Computed values

Compound & Space group & Case & Method & Remark & Result & measured \\
\hline
Mg1 O3 V1 & No. 63 & Sb atom occupying a Mg lattice site (Sb(Mg)), 25% Sb & HSE12 & doubtful & calculated widest DOS gap near the Fermi level EF 3.551 eV & - \\
Bi2 Cl7 Tl1 & No. 2 & In atom occupying a Tl lattice site (In(Tl)), 1 in 4 & MS-PBEl & - & calculated widest DOS gap near the Fermi level EF 3.323 eV; calculated HOMO-LUMO gap 3.323 eV & - \\
As1 P1 Si1 Zn1 & No. 24 & - & r²SCANh & - & calculated widest DOS gap near the Fermi level EF 1.869 eV; calculated HOMO-LUMO gap 1.869 eV & - \\
Ba6 Hf1 O8 & No. 225 & neutral native O interstitial (O(i)), 30-atom cell & r2SCAN meta-GGA & - & calculated widest DOS gap near the Fermi level EF 3.060 eV; calculated HOMO-LUMO gap 3.060 eV & - \\
A-type Y2O3 & - & - & HISS & - & calculated widest DOS gap near the Fermi level EF 6.549 eV; calculated HOMO-LUMO gap 6.549 eV & Y2O3 (Ia-3): optical gap 5.61 eV (polycrystal, Tauc analysis of the UV absorption edge) \\
Pb4 S1 Sn1 Te4 & No. 12 & - & HSE06 hybrid DFT & - & calculated widest DOS gap near the Fermi level EF 0.786 eV; calculated HOMO-LUMO gap 0.786 eV & - \\
delafossite CuGaO2 & No. 166 & Zr atom occupying a Cu lattice site (Zr(Cu)), 7.69% Zr & HSE06 hybrid DFT & - & calculated widest DOS gap near the Fermi level EF 1.188 eV; calculated HOMO-LUMO gap 0.337 eV; net spin magnetization integrated over the cell 3 μB & undoped CuGaO2 (R-3m): band gap 2.55 eV (powder, optical absorption) \\
F6 Ti1 Zn1 & No. 163 & - & DD-r²SCANH & - & calculated widest DOS gap near the Fermi level EF 9.445 eV; calculated HOMO-LUMO gap 9.445 eV & - \\
Hf2 S5 Se1 Sn1 & - & In atom occupying a Hf lattice site (In(Hf)) (next to 6 S) in a sheet, 1 in 6 & rSCAN & - & calculated widest DOS gap near the Fermi level EF 1.087 eV; calculated HOMO-LUMO gap 0.000 eV & - \\
hexagonal LaH3O3 & - & - & r²SCANh & - & calculated widest DOS gap near the Fermi level EF 5.111 eV; calculated HOMO-LUMO gap 5.111 eV & - \\
In3AlSb4 & Cm & Bi substituting for Sb (site 6 of 8), 1 in 16 & HSE06 hybrid DFT & - & calculated widest DOS gap near the Fermi level EF 0.565 eV; calculated HOMO-LUMO gap 0.565 eV & - \\
Bi1 Ga1 O3 & No. 62 & neutral missing Ga atom (V(Ga)), 40-atom cell & optPBE-vdW & - & calculated widest DOS gap near the Fermi level EF 2.409 eV; calculated HOMO-LUMO gap 0.000 eV & - \\
CsC2N5 & C2/c & Ge substituting for C (3-fold site), 12.5% Ge & HSE06 hybrid DFT & doubtful: it relaxed to a cell whose proportions differ from the given one's by over 8% & calculated widest DOS gap near the Fermi level EF 3.654 eV; calculated HOMO-LUMO gap 3.654 eV & - \\
Al5 P2 Sb3 & No. 119 & As atom occupying a P lattice site (As(P)), 1 in 10 & r²SCANh & - & calculated widest DOS gap near the Fermi level EF 1.456 eV; calculated HOMO-LUMO gap 1.456 eV & - \\
Fr1 Rb1 Sb3 & No. 69 & - & r2SCAN meta-GGA & - & calculated widest DOS gap near the Fermi level EF 0.382 eV; calculated HOMO-LUMO gap 0.382 eV & - \\
Ga4 P3 Sb1 & No. 121 & - & r²SCAN+rVV10 & - & calculated widest DOS gap near the Fermi level EF 1.233 eV; calculated HOMO-LUMO gap 1.233 eV & - \\
rhombohedral Bi2Se3 & - & S atom occupying a Se lattice site (S(Se)) (6-fold site), 1 in 21 & HSE06+D3(BJ) & - & calculated widest DOS gap near the Fermi level EF 0.581 eV; calculated HOMO-LUMO gap 0.581 eV & undoped Bi2Se3 (tetradymite, R-3m): band gap 0.27 eV (298 K) \\
N1 Na5 O4 W1 & No. 36 & - & r2SCAN meta-GGA & - & calculated widest DOS gap near the Fermi level EF 3.720 eV; calculated HOMO-LUMO gap 3.720 eV & - \\
huntite-type TmAl3B4O12 & - & - & HSE06 hybrid DFT & doubtful & calculated widest DOS gap near the Fermi level EF 4.618 eV & - \\
K2WO3S & C2/m & - & HSE06 hybrid DFT & - & calculated widest DOS gap near the Fermi level EF 4.736 eV; calculated HOMO-LUMO gap 4.736 eV & - \\
M'-YTaO4 & - & Ru atom occupying a Ta lattice site (Ru(Ta)), 1 in 4 & HSE06 hybrid DFT & - & calculated widest DOS gap near the Fermi level EF 2.584 eV; calculated HOMO-LUMO gap 2.584 eV; net spin magnetization integrated over the cell 3 μB; maximum spin magnetic moment on a single atom 2.057 μB & undoped YTaO4 (P2/c): band gap 5.1 eV (powder, absorption edge and luminescence excitation) \\
Li2 O13 Ti6 & No. 12 & Sn atom occupying a Ti lattice site (Sn(Ti)) (site 2 of 3), 1 in 12 & r²SCAN0 & - & calculated widest DOS gap near the Fermi level EF 5.573 eV; calculated HOMO-LUMO gap 5.573 eV & undoped Li2 O13 Ti6 (C2/m): band gap 3.52 eV (powder) \\
ZrVO4 & P2/c & - & HSE06 hybrid DFT & doubtful & calculated widest DOS gap near the Fermi level EF 2.366 eV & - \\
MgGeP2 & I-42d & - & GGA-PBEsol & - & calculated widest DOS gap near the Fermi level EF 1.294 eV; calculated HOMO-LUMO gap 1.294 eV & MgGeP2 (sphalerite, F-43m): band gap 2.0 eV \\